Computed values

Crystal & Space group & Method & Result & expt. \\
\hline
KLaS2 & P-3m1 & r²SCAN+rVV10 & density 3.44 g/cm³; energy above competing phases 66 meV/atom; cohesive energy 4.97 eV/atom & - \\
AuBaP & P6_3/mmc & r²SCAN+rVV10 & density 7.98 g/cm³; energy above competing phases -76 meV/atom; cohesive energy 4.23 eV/atom; states at Fermi level 0.08 per eV per atom & - \\
MnSiO2(OH)2 & P21 & PBE & largest atomic moment 3.92 μB; magnetisation 0.00 T; lead of parallel spins over the best other order -4 meV per magnetic atom & - \\
Au2HgS2 & I-42d & r²SCAN+rVV10 & density 8.39 g/cm³; cohesive energy 2.99 eV/atom & - \\
VNi2O4 & Fd-3m & r²SCAN & energy of formation -1.8 eV/atom & - \\
Au6Cu11Na2 & R-3m & r²SCAN & net moment 0.0 μB/atom & - \\
Pb2CuMoO6 & C2/c & r²SCAN & largest atomic moment 0.63 μB; magnetisation 0.00 T; lead of parallel spins over the best other order -12 meV per magnetic atom & - \\
Sn5Li2 & P4/mbm & PBE & volume 24 Å³/atom & volume = 23.56 Å³/atom (diffraction) \\
Mg5ZnAs4 & C2 & HSE06 & calculated band gap 1.1 eV & - \\
Co2MgSc3 & P4/mmm & r²SCAN & largest atomic moment 1.32 μB; magnetisation 0.11 T; size of the spin polarisation at Fermi level 86 %; lead of parallel spins over the best other order 12 meV per magnetic atom & - \\
LaIrGe & P63/mmc & PBE & density 9.86 g/cm³; energy above competing phases 18 meV/atom; cohesive energy 5.91 eV/atom; states at Fermi level 0.76 per eV per atom & - \\
Co2MgNa4O7 & C2 & r²SCAN+U & density 3.00 g/cm³; energy above competing phases 121 meV/atom & - \\